Simulation summary

Q: What does DFT-PBE give for PbTi2HfO6 [P4/mmm]?
A: The bulk modulus B is 162 GPa.

Task: estimate the DFT (r2SCAN) result for LaSnPt2 [P4/mmm].
Answer: bulk modulus B 113 GPa

Q: What does DFT-PBEsol give for tetragonal ordered SnS₀.₅Se₀.₅ [P4/mmm] (lattice fixed to that of Cd₂SSe)?
A: The bulk modulus B is 113 GPa.

When Mo (Im-3m) is measured, the bulk modulus is 261 GPa (293 K).
Q: What does DFT-PBE give for Mo [Im-3m]?
A: The bulk modulus B is 263 GPa.

Experimentally, MgS (Fm-3m) has a bulk modulus of 78.9 GPa (powder, high-pressure equation of state).
Task: estimate the MACE-MPA-0 (machine-learned potential) result for MgS [F-43m].
Answer: bulk modulus B 57 GPa

Task: estimate the PET-OMat-S (machine-learned potential) result for tetragonal Pb₂TiFeO₆ (lead titanium iron oxide) [P4/mmm].
Answer: bulk modulus B 145 GPa

Task: estimate the MACE-MPA-0 (machine-learned potential) result for cubic RuSi (ruthenium silicide) [P2₁3] (lattice fixed to that of CoSi).
Answer: bulk modulus B 468 GPa

Q: What does PET-OMAD-S (machine-learned potential) give for hexagonal intermetallic TlNa₂ [P6/mmm]?
A: The bulk modulus B is 17 GPa.